Simulation summary

GFN1-xTB (tight binding) run on InP (R-3m, rhombohedral) finished: volume per atom = 27.7 Å³ per atom; vs measured: InP (F-43m): volume 25.27 Å³/atom (diffraction)
PET-OMAD-S (machine-learned potential) run on GaAl2 (I4/mmm), at 7.5 GPa finished: lowest optical phonon frequency at Γ (imaginary shown as negative) = 104.0 cm⁻¹
AM05 run on TiSi (Cmmm, orthorhombic), biaxially strained by +1.6% in the (010) plane, cell otherwise fixed finished: D(E) averaged from about 0.2 eV below to about 0.2 eV above EF = 0.541 states/eV per atom, E_strain = 7.139 meV/atom, half-trace of the in-plane stress tensor (compression negative) = 5.364 GPa
PBEsol+D3(BJ) run on In8TeSSe6 (R3m), -3% biaxial strain in the (0001) plane finished: mh* (harmonic average over directions) = 0.223 m_0